DFT results

With r2SCAN, we obtain for Pd₄Mn (space group I4/m, tetragonal) a volume of 15 Å³/atom.
With r²SCAN+U, we obtain for Co₅CaO₁₀ (space group Cc, monoclinic) a volume of 12 Å³/atom.
Calculations on ZnCdHg (space group I4mm, tetragonal) with r2SCAN yield a volume of 20 Å³/atom.
Calculations on lanthanum dysprosium oxide (LaDyO₃) (space group P3m1, trigonal) with r2SCAN yield a volume of 15 Å³/atom.
With r²SCAN+rVV10, we obtain for Rb₂GeCl₆ (space group Fm3̄m, cubic) a volume of 26 Å³/atom.
With r²SCAN+rVV10, we obtain for Ga₂TcGe (space group Cmce, orthorhombic) a volume of 18 Å³/atom.
With r2SCAN, we obtain for Al₃MgGeN₅ (space group P2₁, monoclinic) a volume of 11 Å³/atom.
Calculations on Al₄Fe₈MnTa₃ (space group Pm3̄m, cubic) with r2SCAN yield a volume of 12 Å³/atom.
Calculations on Zr6NbN7 (space group R-3) with PBEsol yield a volume of 12 Å³/atom.
With r2SCAN, we obtain for TiSc₂B₄N (space group R3̄m, rhombohedral) a volume of 10 Å³/atom.
With r2SCAN, we obtain for ZrNb3Zn (space group P4mm) a volume of 18 Å³/atom.
Calculations on GaPtLi₃Ge (space group P3m1, trigonal) with r2SCAN yield a volume of 14 Å³/atom.
With HSE06, we obtain for Ga₂SbP (space group I4̄2d, tetragonal) a volume of 24 Å³/atom.
With r²SCAN+rVV10, we obtain for Hf₂O₂F₆ (space group Cmmm, orthorhombic) a volume of 13 Å³/atom.
Calculations on La2Th3Sn3B (space group P63/mcm) with r2SCAN yield a volume of 29 Å³/atom.
Calculations on hafnium oxide (HfO₂) (space group Pmn2₁, orthorhombic) with HSE06 yield a volume of 11 Å³/atom. As measured, HfO2 (P21/c) has a volume of 11.53 Å³/atom (diffraction).
Calculations on V₃Mg₃BaTlO₁₂ (space group Imma, orthorhombic) with r2SCAN yield a volume of 13 Å³/atom.
With r2SCAN, we obtain for ZrScLaBaO₆ (space group R3, rhombohedral) a volume of 14 Å³/atom.
With r²SCAN+rVV10, we obtain for NbHfONS₂ (space group R3m, rhombohedral) a volume of 16 Å³/atom.
With r2SCAN, we obtain for WTa₂Dy₂EuN₆ (space group Cmcm, orthorhombic) a volume of 12 Å³/atom.
With r²SCANh, we obtain for BaSrZr2SeS5 (space group Pmc21) a volume of 25 Å³/atom.
Calculations on LiTmMgS3 (space group Imm2) with r²SCAN+rVV10 yield a volume of 19 Å³/atom.
Calculations on Nb₃SnNa₂O₉ (space group P3c1, trigonal) with r2SCAN yield a volume of 12 Å³/atom.
With r2SCAN, we obtain for Tm2NiSn6 (space group Cmmm) a volume of 24 Å³/atom.
Calculations on PbTi2SnW2O12 (space group C2) with r2SCAN yield a volume of 12 Å³/atom.
Calculations on RhVO4 (space group Cmm2) with r²SCAN+U yield a volume of 10 Å³/atom.
With r2SCAN, we obtain for Be2SiSe4 (space group I-42m) a volume of 20 Å³/atom.
With r2SCAN, we obtain for Na4Ag3Al10Si4 (space group I4/mmm) a volume of 20 Å³/atom.
With PBEsol, we obtain for GaInHf₄C₂ (space group P6̄m2, hexagonal) a volume of 17 Å³/atom.
Calculations on CaZn2Ga2Ge2 (space group P-3m1) with PBEsol yield a volume of 20 Å³/atom.
With HSE06, we obtain for TiHfPb₂O₆ (space group R3m, rhombohedral) a volume of 13 Å³/atom.
Calculations on InHg₂Ag₃ (space group P2/c, monoclinic) with r2SCAN yield a volume of 20 Å³/atom.